Formula, Symmetry, Case, lab value, Functional, Remark, Ionization potential [eV]
InScO3, P63/mmc, "(10-10) surface, 6.0 Å film", -, DFT (LDA), -, 6.4
rutile SnO2, P42/mnm, "(001) surface, 6.4 Å film", SnO2 (P42/mnm): ionisation energy = 7.9 eV (valence band maximum relative to vacuum), PBE0@PBE, -, 8.7
trigonal InAlSbAs, P3m1, "(11-20) slab, film thickness 6.6 Å", -, r²SCAN+D3(BJ)-ATM, -, 5.3
NaKCl2, R-3m, "(11-20) surface, 4.3 Å film", -, HSE06@PBE, -, 7.3
BaHCl, -, "(100) thin film, about 9 Å thick, with lead in place of the outermost barium", -, PBE+D3, -, 5.0
HfSSe, R3m, "sheet, 4 layers", -, DFT-PBEsol, doubtful, 6.4
monoclinic NiWO4, P2/c, "(001) slab, film thickness 7.4 Å", -, DFT-PBEsol, -, 6.3
trigonal GaAl3N3P, P3m1, "(11-20) slab, film thickness 8.3 Å", -, DFT-r2SCAN, -, 4.7
orthorhombic AgCuS, Cmcm, "(010) slab, film thickness 6.7 Å", -, DFT-r2SCAN, -, 5.0
alpha-quartz SiO2, P3121, "(0001) surface, 16.4 Å film", SiO2 (amorphous): ionisation energy = 9.4 eV, DFT-PBE, -, 8.4
trigonal GeSi5, P3m1, "(11-20) slab, film thickness: 7.8 Å, termination: H", -, optB88-vdW, -, 4.9
orthorhombic HfSnS4, Imma, "(110) slab, film thickness 5.1 Å", -, DFT-PBEsol, -, 6.0
orthorhombic GeSe, -, "2D form, 2 ML", "GeSe (orthorhombic (GeS-type, Pnma)): ionisation energy = 5.47 eV (photoemission)", revPBE, -, 4.4
rhombohedral Al4C3, -, "(11-20) slab, film thickness 5.0 Å", -, rev-vdW-DF2, -, 4.8
trigonal ordered Cd0.5Hg0.5Te, P3m1, "(11-20) slab, film thickness 9.2 Å", -, PBEsol+D3(BJ), -, 5.2
KF, Fm-3m, "(001) surface, 13.5 Å film", KF (Fm-3m): ionisation energy = 10.44 eV (photoelectric threshold), DFT-PBE, -, 6.0